| Crystal | Space group | Case | expt. | Theory | Remark | Result |
|---|---|---|---|---|---|---|
| Ca$_4$Sn$_2$S$_3$O$_5$ | Pm, monoclinic | - | - | WC | - | computed band gap 0.7 eV |
| WPd4 | R-3m | - | - | EAM (force field) | - | elastic constant C44 32.91 GPa; Poisson's ratio (Hill average) 0.392; longitudinal speed of sound in a polycrystal 4.088 km/s; transverse speed of sound in a polycrystal 1.725 km/s; elastic Debye temperature 232.9 K |
| CuInSi$_2$O$_6$ | R3, rhombohedral | - | - | M06-SX | - | computed smallest direct gap 3.193 eV |
| ordered NbGa$_{0.5}$Al$_{1.5}$ | R-3m, rhombohedral | - | - | GGA-PBEsol | - | computed band gap 0.0 eV |
| Mg$_5$Pd$_4$Pt | P4/mmm, tetragonal | +1.12% shear, axes [100] and [001] | - | r²SCAN | doubtful | density of states within about 0.2 eV of the Fermi level 0.253 states/eV per atom |
| CoNi$_2$Pd | P4/mmm, tetragonal | (001) biaxial strain, ε = +1% | - | PBEsol+DMFT | - | largest lasting moment of a d shell in the paramagnet 1.393 μB; largest instantaneous moment of a d shell 1.800 μB; mass enhancement of the quasiparticles 3.043 |
| monoclinic tungsten trioxide | P2$_1$/c, monoclinic | (010) biaxial strain, ε = +0.5% | - | HSE | doubtful | hole mass (harmonic mean over directions) 1.716 m_e |
| Ni$_7$AuSn$_8$ | P-3m1, trigonal | - | - | r²SCAN | - | density 9.144 g/cm³; mean distance to the nearest neighbour 2.563 Å; lattice constant a 8.003 Å; lattice constant c 5.099 Å; mean distance from the Au site to its 8 nearest neighbours 2.714 Å |
| La$_4$Ag$_2$CdGa | R-3m, rhombohedral | - | - | BEEF-vdW | - | volume 29 Å³ per atom |
| NbAs$_2$ (niobium diarsenide) | C2/m, monoclinic | - | volume = 18.01 Å³/atom (295 K, diffraction) | GGA-PBEsol | - | volume 18 Å³ per atom |
| Sn$_7$Ga$_2$O$_6$ | C2/m, monoclinic | - | - | GGA-PBEsol | - | energy of formation -0.9 eV per atom |
| Zr3VS3Se5 | P3m1 | - | - | HSE06+D3(BJ) | - | computed band gap 0.0 eV |